r2SCAN predicts that hexagonal ScGaO3 (P6_3/mmc, no. 194) has an average volume per atom of 11 Å³/atom. HSE06 predicts that tetragonal CaHI (P4/nmm, no. 129) has a calculated lowest direct bandgap of 4.50 eV. HSE06 gives Cu2SiSeS2 (Imm2) a calculated VBM–CBM gap of 1.3 eV. r2SCAN gives orthorhombic BaMg2RhH8 (Pmmm, no. 47) a magnetic moment per atom of 0.0 μB/atom. r²SCAN+rVV10 gives monoclinic CdTaVO6 (Cm, no. 8) a formation energy of -2.5 eV/atom. r²SCAN+rVV10 predicts that InTe2 (P-3m1) has a magnetic moment per atom of 0.0 μB/atom. r2SCAN gives rhombohedral Mg2PbXe (R-3m, no. 166) a calculated VBM–CBM gap of 0.4 eV. r²SCAN+rVV10 predicts that trigonal ordered TlInSe0.5S1.5 (P-3m1, no. 164) has a conduction-band density of states effective mass of 0.86 m_0, an electron effective mass in the lightest direction of 0.33 m_0, an effective electron mass mn* in the direction of largest mass of 0.38 m_0, an energy of the next band above the CBM at the same k-point, relative to the CBM of 0.22 eV, a hole density-of-states effective mass of 1.32 m_0 and an effective hole mass mh* along the direction of smallest mass of 0.15 m_0. r2SCAN gives PbFCl-type CaBrF (P4/nmm, no. 129) an orientation-averaged dn/dp of 42.49 10⁻³ per GPa, a maximum stress-optic constant C of 23.95 per TPa, a largest longitudinal-mode acousto-optic figure of merit of 100.51 10⁻¹⁵ s³/kg and a maximum n⁷p²/(ρv) for Brillouin scattering of 313.2 10⁻⁹ m² s/kg. r2SCAN predicts that HfTi2S6 (P21/m) has a D_calc of 4.03 g/cc, an energy relative to competing phases of 12 meV atom⁻¹ and a cohesive energy (E_coh) of 5.31 eV/atom. r2SCAN gives Y4N2Te3 (C2/m) a magnetic moment per atom of 0.0 μB/atom. G0W0 with spin-orbit coupling predicts that rhombohedral TlInF6 (R-3, no. 148) has a calculated VBM–CBM gap of 6.2 eV. r²SCAN+rVV10 gives RbAu (Fm-3m) an average volume per atom of 40 Å³/atom. In the lab, RbAu (Pm-3m) shows a volume of 34.64 Å³/atom (diffraction). r²SCAN+rVV10 predicts that RbYO2 (P63/mmc) has a binding energy EB of the indirect exciton screened by both electronic and ionic polarisation of 0.2127 eV, a lowest exciton binding energy including phonon screening of 0.2127 eV, a phonon-screened radius of the lowest exciton of 4.4 Å, a fraction of the lowest exciton's binding energy lost to lattice screening of 59 % and an energy below which phonons contribute 90% of the ionic screening of 65 meV. r²SCAN, of the electrons alone, at long wavelengths predicts that Na2Al2O(BO3)2 (C2) has a real part of the refractive index of 1.545 and a birefringence δ of 0.077. r²SCAN+D3 predicts that SrHCl (P4/nmm) has a calculated VBM–CBM gap of 4.4 eV.